Sc2ReIn (space group P4/mmm) by DFT-r2SCAN → net magnetic moment μ 0.0 μ_B/atom
As3 Cs1 Ge1 O6 (space group R3) by DFT-r2SCAN → m*_DOS,e 5.96 mₑ, electron effective mass in the lightest direction 1.74 mₑ, m*_e along the heaviest axis 1.94 mₑ, vertical energy gap from the conduction band edge to the next band up 0.32 eV, hole density-of-states effective mass 2.53 mₑ, lowest hole effective mass in any crystal direction 0.66 mₑ
O5 S1 Ti1 (space group Cmc2₁), window: 700 950 by r2SCAN+D4 → wavenumber of the most intense Raman band in the 700–950 cm⁻¹ region 869 cm-1, differential Raman cross-section per unit volume of the most intense peak between 700 and 950 cm⁻¹ 10.3 10⁻⁹ per cm and steradian, total Raman dS/dΩ (non-LO modes, 700–950 cm⁻¹) 10.3 10⁻⁹ per cm and steradian, integrated intensity of the strongest Raman peak between 700 and 950 cm⁻¹ relative to the total above 50 cm⁻¹ (LO modes excluded) 0.0 %, ω_max(Γ) without LO-TO splitting 1215 cm-1
H1 I1 (space group P-42₁c) by r2SCAN+rVV10 → net magnetic moment μ 0.0 μ_B/atom
KBaNb2N4 (space group P21/m) by DFT-r2SCAN → formation energy -1.1 eV atom⁻¹
Al1 B1 Be1 Ti2 (space group Immm) by DFT-r2SCAN → net magnetic moment μ 0.0 μ_B/atom
half-Heusler LiAlSi by DFT-HSE06 → theoretical energy gap 0.5 eV
Ga1 Mg1 (space group P4/mmm) by DFT-r2SCAN → V/N 18 Å³/atom; vs experiment: Ga1 Mg1 (I41/a): volume 19.16 Å³/atom (diffraction)
F6 Ga1 K1 Tl2 (space group Fm-3m), start: r²SCAN by G₀W₀@r2SCAN → minimum direct G0W0 band gap (r2SCAN starting point) 7.75 eV, r2SCAN-based G0W0 direct–fundamental gap difference 0.00 eV
I1 In1 O1 (space group Cmcm) by vdW-DF3-opt2 → V/N 26 Å³/atom
WMoTe4 (space group P-6m2) by rev-vdW-DF2 → ρ 8.61 g/cc, E_hull (compound itself excluded from the hull) 12 meV/atom
NaCo2AuO4 (space group P-6m2), temperature: 300 by Boltzmann equation in PET-OMat, on a structure that the potential relaxed and DFT didn't → orientationally averaged κ_ph at room temperature from the BTE with MLIP force constants 24.93 W/(m K), lattice contribution to the thermal conductivity at room temperature, maximum over all directions (Boltzmann transport, machine-learnt potential) 34.90 W/(m K), Boltzmann-transport lattice thermal conductivity κ_l along the poorest-conducting direction at room temperature from a machine-learned force field 4.98 W/(m K), lattice thermal conductivity anisotropy ratio κ_max/κ_min at room temperature (BTE, machine-learned potential) 7.00, orientation-averaged phonon thermal conductivity at room temperature excluding phonon-isotope scattering (BTE with MLIP force constants) 24.95 W/(m K), average phonon linewidth-to-frequency ratio at room temperature from the Boltzmann transport equation with a machine-learned interatomic potential 0.8 %
LuInAl2 (space group P4/mmm) by DFT-r2SCAN → E_hull (compound itself excluded from the hull) 56 meV/atom, total density of states (TDOS) at E_F 0.33 per eV per atom
B4 Li5 Tl1 (space group Pmm2) by r2SCAN with the coupling to phonons → electronic heat capacity coefficient γ_el (r2SCAN functional) 7.90 mJ/(mol K²)
Cl2 La1 (space group I4/mmm) by r2SCAN+rVV10 → net magnetic moment μ 0.0 μ_B/atom
delafossite CuCoO2 (space group R-3m), temperature: 300 by Boltzmann equation in PET-MAD, on a structure that the potential relaxed and DFT didn't → orientationally averaged κ_ph at room temperature from the BTE with MLIP force constants 101.25 W/(m K), lattice contribution to the thermal conductivity at room temperature, maximum over all directions (Boltzmann transport, machine-learnt potential) 102.06 W/(m K), Boltzmann-transport lattice thermal conductivity κ_l along the poorest-conducting direction at room temperature from a machine-learned force field 99.63 W/(m K), lattice thermal conductivity anisotropy ratio κ_max/κ_min at room temperature (BTE, machine-learned potential) 1.02, orientation-averaged phonon thermal conductivity at room temperature excluding phonon-isotope scattering (BTE with MLIP force constants) 103.96 W/(m K), average phonon linewidth-to-frequency ratio at room temperature from the Boltzmann transport equation with a machine-learned interatomic potential 1.5 %